CoPd3Si4 [Pm], -1.2% biaxial strain in the (001) plane by PET-MAD-S 1.6 (machine-learned potential) => volume per atom 13.7 Å³ per atom
scandium tantalum hydride (ScTaH2) [Pmmm], (001) in-plane biaxial strain of -0.75% by PET-OMat-S (machine-learned potential) => volume per atom 11.4 Å³ per atom
C1b AuMnSn by PBE => volume per atom 21.5 Å³ per atom
barium calcium titanium oxide (BaCaTi2O6) [Amm2] by MACE-MPA-0 (machine-learned potential) => volume per atom 12.7 Å³ per atom
Ge7Si [P3m1], -4.5% uniaxial strain parallel to [0001] by r²SCAN => volume per atom 21.7 Å³ per atom
B2 RhZn by PBEsol => volume per atom 13.2 Å³ per atom
MgSiAs2 [P3m1] by AM05 => volume per atom 24.5 Å³ per atom
molybdenum zirconium nitride (MoZr5N6) [P-6m2] by r²SCAN => volume per atom 11.7 Å³ per atom
indium gallium aluminum arsenide (InGaAlAs3) [Cm] by PBE => volume per atom 25.5 Å³ per atom
BiFeO3 [R3m] by PBEsol => volume per atom 11.7 Å³ per atom [measured: BiFeO3 (R3c): volume = 12.46 Å³/atom (298 K, diffraction)]
Sr2RuNbO6 [P4/mmm], +2% uniaxial strain along [001] by PBEsol => volume per atom 12.6 Å³ per atom
intermetallic SrLa [P-6m2] by PET-MAD-S 1.6 (machine-learned potential) => volume per atom 42.6 Å³ per atom